| Compound | Space group | Case | experiment | Functional | Remark | Result |
|---|---|---|---|---|---|---|
| MoSSe | Cm | +1.5% biaxial strain in the (100) plane | - | PBE+D3(BJ) | - | hole mass (harmonic mean over directions) 0.759 m_e; energy relative to the unstrained cell 5.965 meV/atom; mean in-plane stress, positive in tension 3.537 GPa |
| Pd2Ni2PtSi3 | Pm | - | - | PET-OMat-S (machine-learned potential) | - | shear modulus (Hill average) 33.98 GPa; Young's modulus (Hill average) 94.62 GPa |
| V3MoO8 | #8 | - | - | SevenNet-0 (machine-learned potential) | - | lowest optical phonon at the zone centre (negative if imaginary) 81.73 cm⁻¹ |
| LiInH2F2 | #160 | at 2 GPa | - | HSE06@PBE | - | calculated smallest direct gap 4.136 eV |
| Mg3Sb2P4 | #215 | - | - | PBEsol | - | volume 25.3 Å³ per atom |
| NbKO3 | #99 | uniaxial strain ε = -0.75% along [110] | - | r2SCAN | - | energy relative to the unstrained cell 0.594 meV/atom; uniaxial stress, positive in tension -1.967 GPa |
| GeSi3C3Sn | #6 | - | - | LDA | - | formation energy 0.27 eV per atom |
| PbPd2ZrCa | #65 | at 3 GPa | - | revPBE | - | density of states within about 0.2 eV of the Fermi level 0.506 states/eV per atom |
| TiZrPb2O6 | #25 | space group Pmm2 prior to optimization | - | SevenNet-0 (machine-learned potential) | - | volume 14.5 Å³ per atom |
| PbSiCSn | P3m1 | on the lattice of GeSiCSn | - | PBE | doubtful | mean Fermi velocity 4.120 10⁵ m/s |
| TaSiC2 | #160 | - | - | PBE | - | density of states within about 0.2 eV of the Fermi level 0.383 states/eV per atom; mean Fermi velocity 3.692 10⁵ m/s |
| CdK4P2 | #166 | +3% strain along the [0001] axis, no transverse cell relaxation | - | LDA | doubtful | mean electronic relative permittivity 5.104; long-wavelength refractive index (mean over directions) 2.259 |
| CoSc3C4 | #71 | +2% equibiaxial strain in (001), other strain components zero | - | LDA | doubtful: the k-mesh, or the interpolation on it, may be too coarse | density of states within about 0.2 eV of the Fermi level 0.424 states/eV per atom |
| Al5In3As8 | #156 | - | - | PBEsol | - | hole mass (harmonic mean over directions) 0.175 m_e |
| WTiN | #156 | uniaxial strain ε = +3% along [0001] | - | PBE | - | density of states within about 0.2 eV of the Fermi level 0.480 states/eV per atom; mean Fermi velocity 4.971 10⁵ m/s; energy relative to the unstrained cell 10.92 meV/atom; uniaxial stress, positive in tension 9.072 GPa |
| Ge3Si13 | #8 | uniaxial strain ε = -1% along [100] | - | GFN1-xTB (tight binding) | doubtful | mean electron effective mass 0.34 electron masses |
| Ni2CoMn | #47 | uniaxial strain ε = -0.75% along [010] | - | BLYP | - | density of states within about 0.2 eV of the Fermi level 0.927 states/eV per atom; mean Fermi velocity 2.661 10⁵ m/s; spin polarisation near the Fermi level -26.04 %; largest spin moment on one atom 3.214 μB |
| Mg3CdZn2O6 | P3m1 | +1% uniaxial strain along [11-20], other dimensions held | - | PBE | - | calculated band gap 0.60 eV |
| Be4I5Br3 | #1 | at 0.5 GPa | - | HSE06@PBE | - | calculated band gap 5.19 eV |
| FeMnSr2O6 | #225 | at 2.5 GPa | - | PBE | - | largest spin moment on one atom 2.863 μB |
| AlCeSrO4 | #107 | - | - | mBJ | - | net magnetic moment 0.14 μB per atom |
| B1 CdTe | - | - | - | PBEsol | - | density of states within about 0.2 eV of the Fermi level 0.434 states/eV per atom; mean Fermi velocity 5.923 10⁵ m/s |
| WSi2 | #225 | - | - | PBEsol | doubtful: it includes the strain energy of another functional's geometry | energy relative to the MoSi2 type structure 926.2 meV/atom |
| β-NaHSO4 | - | +2.4% shear deformation between [100] and [010] | - | PBE | - | calculated smallest direct gap 5.509 eV |
| MoWSe6 | #4 | - | - | PBEsol | - | mean distance from the Se site to its first shell of neighbours 2.415 Å |
| Ni8CN | #225 | in the unit cell of Fe8CN | - | r2SCAN | - | net magnetic moment 0.44 μB per atom |
| c-BAs | - | under biaxial strain of +1% in the (001) plane | unstrained BAs (F-43m): density = 5.22 g/cm³ | PBE | - | density 5.020 g/cm³; mean distance to the nearest neighbour 2.096 Å; shortest distance from B to its first shell of neighbours 2.096 Å; longest distance from B to its first shell of neighbours 2.096 Å; strain normal to the (001) plane -0.486 % |
| β-Zn2V2O7 | C2/m | -1.2% uniaxial strain along [100] | unstrained Zn2V2O7 (C2/m): volume = 12.71 Å³/atom (diffraction) | MACE-MPA-0+D3(BJ) (machine-learned potential) | - | volume 12.4 Å³ per atom |
| HgRbH3 | #221 | - | - | PBE | - | density of states within about 0.2 eV of the Fermi level 0.127 states/eV per atom |
| Ag3Ni | #123 | - | - | PBEsol | - | volume 15.0 Å³ per atom |
| TiCaAsBr | #25 | - | - | PBEsol | - | volume 22.4 Å³ per atom |
| Ga2NAs | #156 | - | - | PBEsol | - | density of states within about 0.2 eV of the Fermi level 0.125 states/eV per atom |